(112) orthorhombic Sc3Ag4Al4 surface (Immm, no. 71) / r2SCAN meta-GGA / surface energy 1.31 J/m2
trigonal Mn4Fe2Ga3 (P-3m1, no. 164) / r2SCAN meta-GGA / density 7.34 g/cm³ / energy above competing phases 52 meV/atom / cohesive energy 3.55 eV/atom / states at Fermi level 0.57 per eV per atom
monoclinic Ga2S3 (Cc, no. 9) / HSE06 hybrid DFT / volume 22.3 Å³/atom [experiment: volume = 21.34 Å³/atom (294 K, diffraction)]
rhombohedral Ca3In(BO3)3 (R-3, no. 148) / HSE06 hybrid DFT / calculated least direct gap 5.42 eV / calculated band gap with spin-orbit coupling 5.33 eV